Simulation summary

compound & space group & method & result & experimental value \\
\hline
lithium titanosilicate & P$\bar{1}$, no. 2 & r²SCAN & modulus of rigidity 84 GPa; elastic modulus 203 GPa & - \\
Hg4OF2 & Cc & HSE & computed electronic band gap 1.97 eV & - \\
LiBF4 & P31 & r²SCAN & ρ 1.74 g/cm³; energy relative to the most stable decomposition products 8 meV per atom; cohesive energy 5.04 eV/atom & LiBF4 (P3121): density 1.967 g/cm³ \\
titanium orthosilicate & I4$_1$md, no. 109 & HSE & formation energy -2.88 eV/atom & - \\
BeCCa & P4/nmm, no. 129 & r²SCAN & net spin moment 0.00 μB/atom & - \\
AcCrO$_6$Re & F$\bar{4}$3m, no. 216 & r²SCAN & site magnetic moment (max.) 2.13 μ_B; magnetization 0.20 T; modulus of the electron spin polarization P(E$_F$) 100 %; E(lowest non-FM order) − E(FM) 181 meV per magnetic atom & - \\
AuEu$_2$HPd$_5$ & Pmmm, no. 47 & the Hubbard-I limit (on PBEsol, with multiplets scaled to measurement) & f-ion valence in the Hubbard-I approximation 3; valence-band-to-f charge-transfer energy in the Hubbard-I approximation 0.4 eV & - \\
caesium hexachlorotantalate & P6$_3$mc, no. 186 & HSEsol & V/N 34.6 Å³ per atom & - \\
HgZn$_3$ & R$\bar{3}$m, no. 166 & r2SCAN+rVV10 & ρ 9.87 g/cm³; cohesive energy 1.32 eV/atom; N(E$_F$) 0.279 per eV per atom & - \\
Br$_4$LiSb & P2/m, no. 10 & HSE06+D3 & computed E$_g$^dir 2.72 eV; computed E$_g$^SOC 2.28 eV; ρ 4.46 g/cm³; energy relative to the most stable decomposition products 40 meV per atom & - \\
FePS & P2$_1$/c, no. 14 & r²SCAN & ρ 4.99 g/cm³; energy relative to the most stable decomposition products -22 meV per atom; cohesive energy 4.17 eV/atom & density 4.84 g/cm³ (arsenopyrite type, 298 K, X-ray density) \\
Be$_2$CuF$_6$ & C2/m, no. 12 & r²SCAN & computed electronic band gap 1.87 eV & - \\